{"compound": "FeSi", "space_group": "Pm-3m", "measured": "FeSi (P213): shear modulus 116.5 GPa (ultrasonic interferometry with synchrotron X-rays), Young's modulus 312 GPa (polycrystal, 273 K, flexural resonance)", "method": "DFT-PBEsol", "G_VRH [GPa]": 123.7, "polycrystalline Young's modulus (Hill) [GPa]": 320.2, "total-energy difference E − E_P213 [meV/atom]": 3.29}
{"compound": "CdS", "space_group": "F-43m", "system": "on the lattice of CdSe", "measured": "unstrained CdS (P63mc): shear modulus 15 GPa; unstrained CdS (hexagonal, P63mc): Young's modulus 42 GPa (293 K, polycrystal average from single-crystal data), Poisson's ratio 0.38 (polycrystal, 293 K)", "method": "SevenNet-l3i5 (machine-learned potential)", "G_VRH [GPa]": 18.24, "polycrystalline Young's modulus (Hill) [GPa]": 44.73, "elastic modulus C11 [GPa]": 44.13, "elastic modulus C12 [GPa]": 18.77, "elastic modulus C44 [GPa]": 23.27, "Poisson's ratio (Voigt–Reuss–Hill average)": 0.226}
{"compound": "InAl7", "space_group": "P4/mmm", "method": "PET-OMAD-S (machine-learned potential)", "G_VRH [GPa]": 23.73, "polycrystalline Young's modulus (Hill) [GPa]": 64.21, "elastic modulus C11 [GPa]": 101.9, "elastic modulus C12 [GPa]": 52.65, "elastic modulus C13 [GPa]": 60.57, "elastic modulus C33 [GPa]": 102.8}
{"compound": "Ti2MoNi", "space_group": "P4/mmm", "method": "MACE-MPA-0 (machine-learned potential)", "G_VRH [GPa]": 42.63, "polycrystalline Young's modulus (Hill) [GPa]": 115.9, "elastic modulus C11 [GPa]": 222.9, "elastic modulus C12 [GPa]": 115.5, "elastic modulus C13 [GPa]": 91.14, "elastic modulus C33 [GPa]": 202.0}
{"compound": "In3Tl2AlSb6", "space_group": "C222", "method": "SevenNet-0 (machine-learned potential)", "G_VRH [GPa]": 10.48, "polycrystalline Young's modulus (Hill) [GPa]": 28.75, "Poisson's ratio (Voigt–Reuss–Hill average)": 0.371, "speed of sound (longitudinal, polycrystalline) [km/s]": 2.988, "isotropic aggregate VS [km/s]": 1.351, "ΘD (elastic) [K]": 136.9}
{"compound": "Ag4InBi", "space_group": "R3", "method": "PET-OMat-S (machine-learned potential)", "G_VRH [GPa]": 20.81, "polycrystalline Young's modulus (Hill) [GPa]": 56.07, "elastic modulus C11 [GPa]": 91.57, "elastic modulus C12 [GPa]": 47.65, "elastic modulus C13 [GPa]": 44.36, "elastic modulus C33 [GPa]": 95.32}
{"compound": "Zr2PtNi", "space_group": "P4/mmm", "method": "EAM (force field)", "remark": "doubtful: it relaxed to a cell whose proportions differ from the given one's by over 8%", "G_VRH [GPa]": 39.10, "polycrystalline Young's modulus (Hill) [GPa]": 107.1, "elastic modulus C11 [GPa]": 163.9, "elastic modulus C12 [GPa]": 110.0, "elastic modulus C13 [GPa]": 130.5, "elastic modulus C33 [GPa]": 164.8}
{"compound": "ordered Cd0.2Zn0.8S", "space_group": "R3m", "method": "PET-OMAD-S (machine-learned potential)", "G_VRH [GPa]": 28.91, "polycrystalline Young's modulus (Hill) [GPa]": 76.40, "Poisson's ratio (Voigt–Reuss–Hill average)": 0.322, "speed of sound (longitudinal, polycrystalline) [km/s]": 5.009, "isotropic aggregate VS [km/s]": 2.569, "ΘD (elastic) [K]": 314.3}
{"compound": "wurtzite indium arsenide", "space_group": "P63mc", "measured": "InAs (F-43m): Young's modulus 74 GPa; InAs (zincblende, F-43m): shear modulus 31.4 GPa (isotropic polycrystal average)", "method": "DFT-PBEsol", "remark": "doubtful", "G_VRH [GPa]": 24.47, "polycrystalline Young's modulus (Hill) [GPa]": 64.00, "elastic modulus C11 [GPa]": 90.08, "elastic modulus C12 [GPa]": 44.14, "elastic modulus C13 [GPa]": 30.54, "elastic modulus C33 [GPa]": 108.7}
{"compound": "Ca2TiSnO6", "space_group": "P4/mmm", "method": "rigid-ion Morse (force field)", "G_VRH [GPa]": 99.32, "polycrystalline Young's modulus (Hill) [GPa]": 248.6, "elastic modulus C11 [GPa]": 301.7, "elastic modulus C12 [GPa]": 96.33, "elastic modulus C13 [GPa]": 98.90, "elastic modulus C33 [GPa]": 308.7}
{"compound": "Cs2NaFeF6", "space_group": "Fm-3m", "method": "CHGNet 0.3.0 (machine-learned potential)", "G_VRH [GPa]": 12.53, "polycrystalline Young's modulus (Hill) [GPa]": 33.48, "elastic modulus C11 [GPa]": 44.44, "elastic modulus C12 [GPa]": 28.75, "elastic modulus C44 [GPa]": 17.16, "Poisson's ratio (Voigt–Reuss–Hill average)": 0.336}
{"compound": "Zr3Si3N8", "space_group": "P-6", "method": "MACE-MPA-0 (machine-learned potential)", "G_VRH [GPa]": 13.98, "polycrystalline Young's modulus (Hill) [GPa]": 40.09, "elastic modulus C11 [GPa]": 107.3, "elastic modulus C12 [GPa]": 100.9, "elastic modulus C13 [GPa]": 72.12, "elastic modulus C33 [GPa]": 221.5}
{"compound": "SnSi5", "space_group": "Imm2", "system": "at the lattice parameters of GeSi5", "method": "DFT-PBEsol", "G_VRH [GPa]": 52.00, "polycrystalline Young's modulus (Hill) [GPa]": 135.1}
{"compound": "LuAl3O6", "space_group": "R3", "method": "MACE-MPA-0+D3(BJ) (machine-learned potential)", "G_VRH [GPa]": 104.9, "polycrystalline Young's modulus (Hill) [GPa]": 267.6, "elastic modulus C11 [GPa]": 378.8, "elastic modulus C12 [GPa]": 166.2, "elastic modulus C13 [GPa]": 103.5, "elastic modulus C33 [GPa]": 307.3}
{"compound": "CoMoSi2", "space_group": "P4/mmm", "method": "PET-OMat-S (machine-learned potential)", "G_VRH [GPa]": 73.81, "polycrystalline Young's modulus (Hill) [GPa]": 197.1, "Poisson's ratio (Voigt–Reuss–Hill average)": 0.335, "speed of sound (longitudinal, polycrystalline) [km/s]": 6.528, "isotropic aggregate VS [km/s]": 3.249, "ΘD (elastic) [K]": 467.3}
{"compound": "Ge5C3", "space_group": "P-43m", "method": "PET-OMat-S (machine-learned potential)", "G_VRH [GPa]": 89.49, "polycrystalline Young's modulus (Hill) [GPa]": 216.8, "elastic modulus C11 [GPa]": 215.3, "elastic modulus C12 [GPa]": 79.91, "elastic modulus C44 [GPa]": 107.9, "Poisson's ratio (Voigt–Reuss–Hill average)": 0.211}
{"compound": "ordered PbS0.5Se0.5", "space_group": "R-3m", "method": "SevenNet-0 (machine-learned potential)", "G_VRH [GPa]": 21.04, "polycrystalline Young's modulus (Hill) [GPa]": 54.72, "elastic modulus C11 [GPa]": 72.49, "elastic modulus C12 [GPa]": 27.18, "elastic modulus C13 [GPa]": 37.39, "elastic modulus C33 [GPa]": 61.78}
{"compound": "fcc copper", "measured": "shear modulus 48 GPa (fcc), Young's modulus 130 GPa (fcc), C11 170 GPa (fcc), C12 121.4 GPa (fcc), C44 75.39 GPa (single crystal, 300 K), Poisson's ratio 0.33 (fcc, approximate)", "method": "GFN1-xTB (tight binding)", "G_VRH [GPa]": 18.67, "polycrystalline Young's modulus (Hill) [GPa]": 51.55, "elastic modulus C11 [GPa]": 87.10, "elastic modulus C12 [GPa]": 64.51, "elastic modulus C44 [GPa]": 26.14, "Poisson's ratio (Voigt–Reuss–Hill average)": 0.381}
{"compound": "Hf2WCrN2", "space_group": "P4mm", "method": "PET-OMat-S (machine-learned potential)", "G_VRH [GPa]": 136.7, "polycrystalline Young's modulus (Hill) [GPa]": 348.1, "elastic modulus C11 [GPa]": 435.4, "elastic modulus C12 [GPa]": 183.1, "elastic modulus C13 [GPa]": 159.9, "elastic modulus C33 [GPa]": 427.5}
{"compound": "Ta2NbC3", "space_group": "P-6", "method": "PET-OMat-S (machine-learned potential)", "G_VRH [GPa]": 120.4, "polycrystalline Young's modulus (Hill) [GPa]": 311.5, "elastic modulus C11 [GPa]": 377.6, "elastic modulus C12 [GPa]": 194.5, "elastic modulus C13 [GPa]": 137.1, "elastic modulus C33 [GPa]": 585.0}
{"compound": "Te", "space_group": "P3121", "measured": "shear modulus 15.7 GPa (A8), Young's modulus 41.2 GPa (A8), C11 32.7 GPa (trigonal, single crystal, constant electric field), C12 8 GPa, C13 25 GPa (trigonal, single crystal), C33 72.2 GPa (trigonal, single crystal)", "method": "DFT-PBE", "G_VRH [GPa]": 26.32, "polycrystalline Young's modulus (Hill) [GPa]": 66.47, "elastic modulus C11 [GPa]": 68.50, "elastic modulus C12 [GPa]": 18.40, "elastic modulus C13 [GPa]": 45.63, "elastic modulus C33 [GPa]": 94.64}
{"compound": "MgSnN2", "space_group": "I-42d", "method": "MACE-MPA-0 (machine-learned potential)", "G_VRH [GPa]": 57.24, "polycrystalline Young's modulus (Hill) [GPa]": 151.2, "elastic modulus C11 [GPa]": 176.8, "elastic modulus C12 [GPa]": 116.8, "elastic modulus C13 [GPa]": 122.7, "elastic modulus C33 [GPa]": 192.4}
{"compound": "RhAuPb4", "space_group": "I422", "method": "PET-OMat-S (machine-learned potential)", "G_VRH [GPa]": 15.52, "polycrystalline Young's modulus (Hill) [GPa]": 42.95, "elastic modulus C11 [GPa]": 81.51, "elastic modulus C12 [GPa]": 55.19, "elastic modulus C13 [GPa]": 46.93, "elastic modulus C33 [GPa]": 91.12}
{"compound": "TiPtS4", "space_group": "P2/m", "method": "MACE-MPA-0+D3(BJ) (machine-learned potential)", "G_VRH [GPa]": 20.87, "polycrystalline Young's modulus (Hill) [GPa]": 53.25, "Poisson's ratio (Voigt–Reuss–Hill average)": 0.276}